1. RbLiF2 (C2/c): GGA-PBEsol calculated band gap 6.38 eV
2. wurtzite GaAs (P6<sub>3</sub>mc, #186): HSE06@PBE calculated band gap 1.12 eV [measured: GaAs (sphalerite, F-43m): band gap 1.42 eV (298 K)]
3. V<sub>2</sub>AlC MAX phase(11-20), 4.3 Å film: r²SCAN calculated band gap 0.00 eV [measured: bulk V2AlC (MAX phase, P63/mmc): band gap 0 eV (a metal, no gap)]
4. CdI2-type HfSe<sub>2</sub>, two-dimensional crystal, 1 layer: HSE06@PBE calculated band gap 1.30 eV [measured: bulk HfSe2 (CdI2-type layered hexagonal, P-3m1): band gap 1.22 eV (single crystal, 300 K, optical absorption)]
5. ordered Si<sub>0.5</sub>Ge<sub>0.5</sub>(11-20) (R-3m, #166), 9.9 Å film, hydrogen-capped: HSE calculated band gap 1.62 eV [measured: Si0.5Ge0.5 (alloy, amorphous): optical gap 1.43 eV (film, hydrogenated a-Si,Ge:H, about 50 at.% Ge, magnetron sputtered, Tauc plot)]
6. Li<sub>2</sub>PtSb (F-43m, #216): GGA-PBE calculated band gap 0.00 eV
7. ZnO(10-10), 8.4 Å film: GLLB-SC calculated band gap 2.65 eV [measured: bulk ZnO (adamantine, P63mc): band gap 3.3 eV (300 K)]
8. AlSb: GW (G0W0@PBEsol) calculated band gap 1.60 eV [measured: band gap 1.6 eV (300 K)]
9. wurtzite MgO(10-10) (P6<sub>3</sub>mc, #186), 5.7 Å film: LDA calculated band gap 2.92 eV [measured: bulk MgO (rock-salt, Fm-3m): band gap 8.0 eV (approximate value)]
10. Zn2SSe (Pmc21), (010) surface, 6.8 Å film: GGA-PBE calculated band gap 1.84 eV
11. VO<sub>2</sub>, (100) thin film, about 11 Å thick, with S for the outermost O: vdW-DF-cx calculated band gap 0.00 eV
12. LuAlO3 (R3c): HSE06@PBE calculated band gap 7.24 eV
13. ScAl<sub>2</sub>In<sub>3</sub>N<sub>6</sub>(0 1 0) (C2/m, #12), 14.1 Å film: GGA-PBEsol calculated band gap 0.00 eV
14. Zn6TeS2Se3 (C2), (100) surface, 11.9 Å film: GGA-PBEsol calculated band gap 1.63 eV
15. ZnInAlO<sub>4</sub>(11-20) (R3m, #160), 4.9 Å film: HSE calculated band gap 2.66 eV
16. WZ AlAs: PBE+D3(BJ)+SOC calculated band gap 1.64 eV [measured: AlAs (F-43m): band gap 2.15 eV (300 K)]
17. ordered Ge<sub>0.5</sub>Si<sub>0.5</sub>O<sub>2</sub>(1 0 0) (Cmmm, #65), 6.1 Å film: HSE06@PBE calculated band gap 4.93 eV
18. TiSi, (010) thin film, about 13 Å thick: optB88-vdW calculated band gap 0.00 eV
19. MnFePtNi (R3m, #160): GGA-PBEsol (remark: not the ground state) calculated band gap 0.00 eV
20. Sn3Ge4Si3 (Cm): LDA calculated band gap 0.00 eV
21. NaLiH2 (P4/mmm): PW91 calculated band gap 3.77 eV
22. K<sub>4</sub>BePAs(11-20) (R3m, #160), 5.7 Å film: HSE calculated band gap 0.93 eV
23. In<sub>3</sub>Al<sub>2</sub>GaP<sub>3</sub>As<sub>3</sub>(0 1 0) (Cm, #8), 6.1 Å film: PBE0@PBE calculated band gap 1.70 eV
24. LaB<sub>12</sub>(0 0 1) (Fm-3m, #225), 11.4 Å film: WC calculated band gap 0.00 eV